1. Ni3Si in #221, lattice parameters set to Ni3Ge values: DFT-PBE (remark: doubtful) mean density of states in a window of roughly ±0.2 eV centred on EF 0.509 states/eV per atom
2. ZrWO5 in #107: WC formation energy from the elements -2.65 eV/atom
3. normal spinel Zn2SnO4: DFT (LDA) (remark: doubtful: it includes the strain energy of another functional's geometry) formation energy from the elements -1.72 eV/atom
4. SnSi2Ge3 in #44, uniaxial [001] strain of +0.5%: optB88-vdW cell volume per atom 24.6 Å3/atom
5. 3R-CuInO2: DFT-r2SCAN cell volume per atom 13.8 Å3/atom; vs experimental value: volume 13.60 Å³/atom (diffraction)
6. Be2SeS in P-4m2: DFT-PBE formation energy from the elements -0.91 eV/atom
7. tetragonal SiS2 in #122, (001) biaxial strain, ε = +0.75%: GW (G0W0 from PBE) calculated band gap Eg 4.13 eV
8. HfSc3N4 in #221, uniaxial [001] strain of -1.5%: revPBE cell volume per atom 11.6 Å3/atom
9. SnSb in P4/mmm: DFT-r2SCAN cell volume per atom 28.9 Å3/atom; vs experimental value: SnSb (Fm-3m): volume 28.79 Å³/atom (diffraction)
10. cubic PbHfO3 in Pm-3m: PW91 G_VRH 86.13 GPa, E_VRH 220.4 GPa, elastic constant C11 322.0 GPa, elastic constant C12 88.93 GPa, elastic constant C44 70.24 GPa
11. Cr2Cl3I3 in #38, lattice parameters set to Ti2Cl3I3 values: DFT-PBE magnetic moment 0.75 μB per atom
12. Cd2SSe in P3m1: CHGNet 0.3.0+D3(BJ) (machine-learned potential) cell volume per atom 26.9 Å3/atom